Computed values

- NaLi2Nb3O6 (Cm): r2SCAN+rVV10 volume 10.1 Å3/atom
- GeO4Zr (Cmmm), -2.25% (010) biaxial strain: MACE-MPA-0 (machine-learned potential) volume 11.1 Å3/atom; vs lab value: unstrained GeO4Zr (I41/a): volume = 10.41 Å³/atom (diffraction)
- Al2CTi6 (P-62m): HSE06 volume 14.8 Å3/atom
- AlGaLa6Zn4 (I4/mmm): SevenNet-l3i5 (machine-learned potential) volume 26.8 Å3/atom
- Co2PbSn3 (Fmm2), at 8 gigapascals: r2SCAN+SOC volume 17.5 Å3/atom
- Ag2CdGeS3Se (Cm): SevenNet-0 (machine-learned potential) volume 24.6 Å3/atom
- CaGe2Al2 (P4/nmm): HSE06 volume 21.2 Å3/atom; vs lab value: CaGe2Al2 (P-3m1): volume = 21.68 Å³/atom (293 K, diffraction)
- Sn2Ge5C (Cmm2): OFR2 volume 22.0 Å3/atom